DFT results

[PBEsol+D3(BJ)] In₂SiGeO₇ (Cm, monoclinic): volume = 12.3 Å³/atom
[PBE] FeB(001) surface (Cmcm, orthorhombic), 10.3-Å-thick slab: calculated band gap = 0.00 eV [measured: bulk FeB (Pnma): band gap 0 eV (a metal, no gap)]
[EAM (force field)] WMo6 (C2/m): shear modulus (Hill average) = 128.9 GPa, Young's modulus (Hill average) = 335.7 GPa, Poisson's ratio (Hill average) = 0.302, longitudinal speed of sound in a polycrystal = 6.296 km/s, transverse speed of sound in a polycrystal = 3.351 km/s, elastic Debye temperature = 445.2 K
[HSE06@PBE] InGaS3 (Cm): calculated band gap = 1.91 eV [measured: InGaS3 (P61): band gap 2.73 eV (imaging spectroscopic ellipsometry)]
[PBE+D3(BJ)] HfSTe (P3m1, trigonal), neutral Te antisite on the S site, 27-site supercell, all Δμ = 0 relative to the elemental phases: formation energy = 1.50 eV
[WC] TaNbP₂(010) surface (Pc, monoclinic), 9.4-Å-thick slab: work function = 3.93 eV
[PBE] TiNbInC (P6̄m2, hexagonal): lattice constant a = 3.143 Å, lattice constant c = 14.48 Å, density = 7.173 g/cm³, mean distance to the nearest neighbour = 2.373 Å, shortest distance between two atoms = 2.119 Å
[LDA] W₃MoS₄TeSe₃ (Pm, monoclinic) (remark: doubtful): electron effective mass = 0.56 m_e